First-principles data

- ordered K0.5Li0.5Br (Fd-3m): G0W0 with the Bethe-Salpeter equation (from r2SCAN) calculated optical gap by G0W0 and the Bethe-Salpeter equation 6.63 eV, energy of the lowest direct exciton by G0W0 and the Bethe-Salpeter equation 6.63 eV, calculated binding energy of the exciton that the optical gap counts 0.67 eV
- Os2 Zr1 (Fd-3m): time-dependent LDA main peak of electron energy loss by TDDFT 23.0 eV
- Cd1 Cu2 Se4 Si1 (Pmn2_1): r2SCAN, of the electrons alone, at long wavelengths birefringence 0.076, refractive index 2.853
- delafossite silver iron oxide (R-3m): r2SCAN+U volume 12 Å³/atom; vs measured: volume 12.39 Å³/atom (diffraction)
- K1 Li5 Se3 (P3m1): DFT-r2SCAN electronic permittivity 4.26
- CaRhO3 (Cmcm): DFT-PBEsol energy of formation -1.8 eV/atom
- Mg2PI (R-3m): DFT-r2SCAN hole mass in the heaviest direction 2.89 mₑ, density-of-states mass of the holes 3.30 mₑ, holes' distance to the next band at their edge 0.11 eV, holes' least distance to the next band, among the states near their edge 0.00 eV, limited density-of-states mass of the electrons 1.61 mₑ
- MgCd2MoO6 (R3): DFT-r2SCAN volume 12 Å³/atom
- PbBiPo (P4/nmm), wavelength: 250, thickness: 10: DFT-r2SCAN yellowness b* -2, chroma C* 3, share of sunlight that a flat surface absorbs 24 %, transmittance of daylight through a film 10 nm thick 18 %, width of the hyperbolic range of photon energy 0.00 eV, contrast of the reflectance between polarisations at 250 nm 20 points
- Ag3AuBr4 (P-42m): DFT-r2SCAN hole mass in the heaviest direction 1.26 mₑ, holes' distance to the next band at their edge 0.00 eV, electrons' least distance to the next band, among the states near their edge 2.82 eV, holes' least distance to the next band, among the states near their edge 0.00 eV, mean electron mass within the layers in r2SCAN 0.23 mₑ
- Au3 Na4 (I-43d): r2SCAN+rVV10 net moment 0.0 μB/atom
- H1 Re2 (P-3m1): DFT-r2SCAN volume 10 Å³/atom
- zinc(II) chloride (I-42d): DFT-r2SCAN energy of formation -1.4 eV/atom; vs measured: formation enthalpy -415.3 kJ/mol (α, 298 K)
- Al1 Br6 Cu1 Hg1 (C2): r2SCAN+D4 volume 31 Å³/atom
- Os3 Ru1 Zr4 (I4/mmm): DFT-PBEsol phonon-limited resistivity at 300 K along the best direction 4.77 μΩ cm, ratio of the highest to the lowest resistivity by direction 1.04
- Ba1 P2 Se6 Sn1 (P2_1): r2SCAN+rVV10 static permittivity 18